DFT results

[r2SCAN+rVV10] In6P3AsSb2 (P3m1) (remark: doubtful: it includes the strain energy of another functional's geometry): formation energy = -0.3 eV atom⁻¹
[DFT-PBEsol] YTi2 (R-3m), at the lattice parameters of YSc2: density of states within about 0.2 eV of the Fermi energy = 1.762 states/eV per atom, ⟨v_F⟩ = 1.824 10⁵ m/s, orientationally averaged unscreened plasma frequency = 2.555 eV, basal-plane Drude plasma energy ħω_p = 2.758 eV, mean ρ_0 × λ over crystal directions = 15.32 10⁻¹⁶ Ω m², product of resistivity and electron mean free path in the ab plane = 12.88 10⁻¹⁶ Ω m²
[PET-OMAD-S (machine-learned potential)] Zr3Mo3C4 (C2): formation energy = -0.5 eV atom⁻¹
[r2SCAN-L] Ga3GeSe2 (Immm): volume per atom = 20 Å^3/atom
[SevenNet-l3i5 (machine-learned potential)] ordered In0.25Al0.75Bi (P3m1) (remark: without LO-TO splitting): maximum zone-center phonon frequency (no LO-TO splitting) = 205 cm^-1
[vdW-DF2] ordered Cd0.5Zn0.5Se (R3m): calculated E_gap = 0.3 eV [expt.: Cd0.5Zn0.5Se (alloy, F-43m): band gap = 2.1 eV (experimental value quoted from Adachi's 2009 compilation)]
[HSE06+D3] ordered Zr0.75Ti0.25F2 (R3m): volume per atom = 13 Å^3/atom
[DFT-HSE06] SnSi5 (Imm2): calculated min. direct gap = 1.093 eV, hole conductivity effective mass (directional harmonic mean) = 0.202 m_e